Ir₃CuN (No. 221) was studied in LDA, where its density of states within about 0.2 eV of the Fermi level equals 0.637 states/eV per atom, its shear modulus (Hill average) equals 94.82 GPa, its Young's modulus (Hill average) equals 258.1 GPa, its elastic constant C11 equals 494.8 GPa, its elastic constant C12 equals 217.4 GPa and its elastic constant C44 equals 73.20 GPa.
IrNi₃Cu₃Al (No. 160) was studied in GGA-PBEsol, where its density of states within about 0.2 eV of the Fermi level equals 0.808 states/eV per atom.
Sr₆AlGaO₂ (No. 139) was studied in r²SCAN, where its volume equals 27 Å³ per atom.
WRu₂Pt (No. 38) (-3% biaxial strain in the (001) plane) was studied in WC, where its density of states within about 0.2 eV of the Fermi level equals 0.736 states/eV per atom.
Ta₄VMo (No. 38) was studied in GGA-PBEsol, where its volume equals 17 Å³ per atom.
PbSi₈C (No. 160) was studied in r²SCAN, where its volume equals 20 Å³ per atom.
As measured, HgI (I4/mmm) has a band gap of 2.37 eV (at 300 K, by optical absorption, on a single crystal). moschelite (mercurous iodide) (at 0.5 GPa) was studied in r²SCAN+D4, where its calculated band gap equals 1.6 eV.
MnNi₅Ga₆ (No. 71) (+2% biaxial strain in the (001) plane) was studied in r²SCAN (remark: not the ground state; doubtful: it relaxed to a cell whose proportions differ from the given one's by over 8%), where its density of states within about 0.4 eV of the Fermi level equals 0.459 states/eV per atom, its spin polarisation near the Fermi level equals -10.40 %, its largest spin moment on one atom equals 3.501 μB, its energy relative to the unstrained cell equals 6.131 meV/atom and its mean in-plane stress, positive in tension equals 3.685 GPa.